Simulation summary

crystal & space group & system & functional & result & experimental value \\
\hline
orthorhombic Nb2N3 & Pnma & - & r2SCAN & modulus of elasticity in shear 150 GPa; modulus of elasticity in tension 390 GPa & - \\
triclinic AlSb2Se2Br4 & P-1 & - & r2SCAN+rVV10 & ΔHf -0.77 eV atom⁻¹ & - \\
tetragonal Mo8SnCa7O32 & I-4 & - & r2SCANh & ΔHf -2.62 eV atom⁻¹ & - \\
triclinic SnZnCu2Te2Se2 & P1 & spin-restricted & r2SCAN+rVV10 & ΔHf -0.35 eV atom⁻¹ & - \\
tetragonal PbSbO2I(1 0 5) surface & I4mm & - & r2SCAN+rVV10 & surface energy per unit area 0.41 J m⁻² & - \\
rhombohedral CdCu4P10 & R3m & neutral copper vacancy defect (Vac_Cu) & r2SCAN & ΔM_tot per vacancy 0.00 μB & - \\
orthorhombic SnNi3 & Pmmn & - & r2SCAN & mean atomic volume 12.6 Å3/atom & SnNi3 (Fm-3m): volume 13.37 Å³/atom (diffraction) \\
MnFe2Ge3 & Cmmm & (001) surface & the study of adsorption in BEEF-vdW (on RPBE's structures) & standard deviation σ_BEEF of the binding energy of adsorbed COOH 0.21 eV; BEEF-vdW ensemble uncertainty in the adsorption energy difference between COOH and HCOO 0.24 eV; standard deviation σ_BEEF of the binding energy of adsorbed HCOO 0.26 eV & - \\
rhombohedral Hf2Y2N3 & R-3m & - & r2SCAN & modulus of elasticity in shear 128 GPa; modulus of elasticity in tension 310 GPa & - \\
tetragonal In2BeSiN4(1 0 2) surface & I-4 & - & r2SCAN & surface energy per unit area 1.90 J m⁻² & - \\
tetragonal Y2SiTe & I41/amd & - & r2SCAN+rVV10 & density 5.09 g/cm3; energy above the convex hull of competing phases 65 meV per atom; cohesive energy Ec 5.26 eV atom⁻¹; Fermi-level density of states 0.13 per eV per atom & - \\
rhombohedral TiP2Se6 & R3 & - & r2SCAN+rVV10 & ΔHf -0.51 eV atom⁻¹ & - \\